ZnO (#216), +1.2% uniaxial strain along [110] | PBEsol | electron effective mass m* 0.12 m₀ [lab value: unstrained ZnO (P63mc): electron mass 0.24 mₑ]
ScAuGe (#186) | revPBE (remark: doubtful) | near-Fermi-level density of states (DOS, window half-width ≈ 0.2 eV) 0.178 states/eV per atom
CaNi2P2 (#139) | r²SCAN | near-Fermi-level density of states (DOS, window half-width ≈ 0.2 eV) 0.418 states/eV per atom | unscreened plasma energy averaged over polarisation directions 4.704 eV | bare in-plane plasma frequency ωp,ab 4.380 eV | Drude ħω_p (c-axis component) 5.291 eV | ρ × λ (directional average) 12.23 10⁻¹⁶ Ω m² | ab-plane ρ × λ 13.64 10⁻¹⁶ Ω m²
zinc-blende Si0.5Ge0.5, at 1.5 GPa | optB86b-vdW | V/N 21.2 Å³ per atom
calcite-type InBO3 | PBEsol | softest optical mode frequency at q = 0 (negative if unstable) 149.5 cm^-1 | mean κ_lat (T = 300 K) 15.79 W/(m K) | basal-plane (⊥ c) lattice thermal conductivity at T = 300 K 15.86 W/(m K) | c-axis lattice thermal conductivity at 300 K 15.67 W/(m K) | directionally averaged lattice thermal conductivity at 300 K without isotope scattering 15.93 W/(m K)
β-MoB (#63) | PET-MAD-S 1.6 (machine-learned potential) | V/N 10.3 Å³ per atom [lab value: MoB (I41/amd): volume 10.23 Å³/atom (diffraction)]
wurtzite BN, +0.8% biaxial strain in the (11-20) plane | PBE+D2 | harmonic mean of the directional hole effective masses 0.694 m₀
TiSb2 (I4/mcm) | PBEsol | ΔHf -0.47 eV/atom
TaIrCu2 (#123) | PBEsol | Debye temperature from elastic wave velocities 274.4 K
SrRh2 (#227) | PET-OMAD-S (machine-learned potential) | V/N 18.4 Å³ per atom
tetragonal Pt2Si, +3% biaxial strain in the (001) plane | PW91 | near-Fermi-level density of states (DOS, window half-width ≈ 0.2 eV) 0.472 states/eV per atom | average Fermi velocity 5.975 10⁵ m/s
ScGaAl2N4 (#99) | GW (G0W0 from PBE) | calculated minimum direct band gap 1.912 eV
Nb4Si2CN (#164) | revPBE | calculated band gap Eg 0.00 eV
2H-SnS2 (#164), -0.5% biaxial strain in the (0001) plane | PBE+D3(BJ) | V/N 22.4 Å³ per atom
CsCl-type MgPd | PBEsol | crystal density 7.001 g/cm³ | average nearest-neighbor distance 2.721 Å | unit-cell parameter a 3.142 Å | mean distance d_avg of the 8 nearest atoms from the Pd site 2.721 Å [lab value: a = 3.12 Å (B2)]
CsInSe2 (I4/mcm) | PBEsol | electron effective mass m* 0.22 m₀
InW (#221) | PW91 | near-Fermi-level density of states (DOS, window half-width ≈ 0.4 eV) 0.955 states/eV per atom | ΔE_mix vs. Im-3m W and Im-3m In 946.0 meV atom⁻¹
layered LiCoO2 (#166) | PET-OMAD-S (machine-learned potential) | softest optical mode frequency at q = 0 (negative if unstable) 245.7 cm^-1 | mean κ_lat (T = 300 K) 28.15 W/(m K) | basal-plane (⊥ c) lattice thermal conductivity at T = 300 K 38.44 W/(m K) | c-axis lattice thermal conductivity at 300 K 7.578 W/(m K) | directionally averaged lattice thermal conductivity at 300 K without isotope scattering 28.72 W/(m K) [lab value: thermal conductivity 4 W/(m K) (polycrystal, 280 K, steady-state)]
Mg2AgPdSb2 (P-4m2) | PBEsol | V/N 21.5 Å³ per atom
Si2CSn (Fmm2), +2% uniaxial strain along [001] | PBE | V/N 19.2 Å³ per atom
B11 ZrAg, at 9 GPa | MACE-MPA-0 (machine-learned potential) | V/N 18.8 Å³ per atom [lab value: ZrAg (P4/nmm) at ambient pressure: volume 19.85 Å³/atom (diffraction)]
ZnSe, +2% biaxial strain in the (111) plane | PBEsol (remark: without LO-TO splitting) | highest phonon wavenumber at q = 0 (without LO–TO splitting) 205 cm^-1 [lab value: unstrained ZnSe (zinc blende, F-43m): highest zone-centre phonon 205 cm⁻¹ (powder, 300 K, Raman scattering)]
rock-salt KBr (Fm-3m) | PBE | calculated band gap Eg 4.30 eV [lab value: band gap 7.6 eV]
rock-salt BaTe (#225), -2% biaxial strain in the (110) plane | GW (G0W0 from PBE) | calculated band gap Eg 2.34 eV
Mo3Cu (#221) | r²SCAN | near-Fermi-level density of states (DOS, window half-width ≈ 0.2 eV) 0.513 states/eV per atom | average Fermi velocity 6.937 10⁵ m/s
In2AlSb3 (#119) | PET-OMAD-S (machine-learned potential) | Voigt–Reuss–Hill shear modulus 23.19 GPa | isotropic Young's modulus in the Voigt–Reuss–Hill (VRH) scheme 59.52 GPa | C11 80.97 GPa | C12 21.13 GPa | C13 35.85 GPa | C33 64.35 GPa
B2 MgAg (Pm-3m) | r²SCAN | V/N 18.0 Å³ per atom [lab value: volume 16.85 Å³/atom (diffraction)]
ZrIr2Zn (#225) | PET-OMAD-S (machine-learned potential) (remark: without LO-TO splitting) | highest phonon wavenumber at q = 0 (without LO–TO splitting) 216 cm^-1
Cs2NiF6 (#225) | LDA | V/N 17.4 Å³ per atom
NbTiMo2 (Fm-3m) | PBE | near-Fermi-level density of states (DOS, window half-width ≈ 0.2 eV) 1.124 states/eV per atom | average Fermi velocity 5.024 10⁵ m/s
CaCuP (P63/mmc) | LDA (remark: doubtful) | near-Fermi-level density of states (DOS, window half-width ≈ 0.2 eV) 0.082 states/eV per atom
ordered K0.75Li0.25F (#221) | HSE06@PBE | calculated band gap Eg 7.89 eV